We ran evGW0@r2SCAN on a Si atom occupying a C lattice site (2-fold site) in K3CuC4N4 (R3c, no. 161) (1 in 8) and found that its calculated widest gap near the Fermi level is 5.952 eV and its calculated gap between filled and empty levels is 5.952 eV.
We ran GGA-PBEsol on a P atom occupying a S lattice site in Li2PbSnS2Se2 (C2, no. 5) (1 in 8) and found that its calculated widest gap near the Fermi level is 1.160 eV and its calculated gap between filled and empty levels is 0.067 eV.
When Cu substituting for Ag in AuAgF6 (P312) (1 in 6) is calculated with HSE12s, the calculated widest gap near the Fermi level is 1.774 eV and the calculated gap between filled and empty levels is 1.774 eV.
When Cu substituting for Hg in MgHgZn2S4 (I-42m) (1 in 4) is calculated with AM05, the calculated widest gap near the Fermi level is 1.710 eV and the calculated gap between filled and empty levels is 0.000 eV.
We ran r²SCAN on Ga substituting for Ge in EuHgGeSe4 (Ama2) (1 in 4) and found that its calculated widest gap near the Fermi level is 0.849 eV and its calculated gap between filled and empty levels is 0.000 eV. In the lab, undoped EuHgGeSe4 (Ama2) shows a band gap of 1.97 eV (UV-vis-NIR diffuse reflectance).
We ran HISS on a neutral Sc vacancy (site 3 of 6) in YSc6GaN8 (Pmm2, no. 25) (32-atom cell) and found that its calculated widest gap near the Fermi level is 0.765 eV, its calculated gap between filled and empty levels is 0.000 eV and its largest spin moment on one atom is 0.577 μB.
When Ag2MnF5 (C2/c) is calculated with DD-RSH-CAM, the calculated widest gap near the Fermi level is 6.358 eV, the calculated gap between filled and empty levels is 6.358 eV and the largest spin moment on one atom is 3.568 μB.
When Ti substituting for Al in Al4P3As (I-42m) (1 in 16) is calculated with HSE (remark: doubtful), the calculated widest gap near the Fermi level is 1.595 eV.